First-principles data

Compound	Symmetry	Method	Remark	Calculated electronic band gap [eV]	measured
CuHg₂Be₂GaTe₆	P2₁	HSE06	-	1.43	-
Ta3Pd6Hg2	Immm	r2SCAN+rVV10	-	0.00	-
SbSiN	Pca2₁	HSE06	-	0.40	-
Na₃Pd₄Sc₃Te₁₄	R3m	r2SCAN+rVV10	-	0.00	-
monocalcium gallate (CaGa₂O₄)	P2₁/m	HSE06	-	5.22	-
B1 sodium fluoride	-	HSE06	-	8.73	band gap 11.5 eV
LiLa₄AlO₈	Cmmm	r2SCAN	-	2.77	-
Nd₂SeS₂	Pnma	HSE06+D3	4f levels left out	1.08	-
Cs3SbS4	Pnma	r2SCAN	-	2.69	-
1T-niobium(IV) telluride	-	r2SCAN+rVV10	-	0.00	NbTe2 (C2/m): band gap 0 eV (a metal, no gap)
Li₃Hg₂Zn₇In₃S₁₅	Cm	r2SCAN	-	2.02	-
Mg₂Ta₃Mo₂Si₂N₁₀	R3m	r2SCAN	-	0.00	-
aluminum orthotantalate (AlTaO₄)	I4₁/a	HSE06	-	5.29	-
TlTaF₈	P1̄	HSE06	-	5.27	-
PbCoMnF₆	P312	HSE06	-	4.85	-
Ca₄V₂O₉	P2₁/c	HSE06	-	4.21	-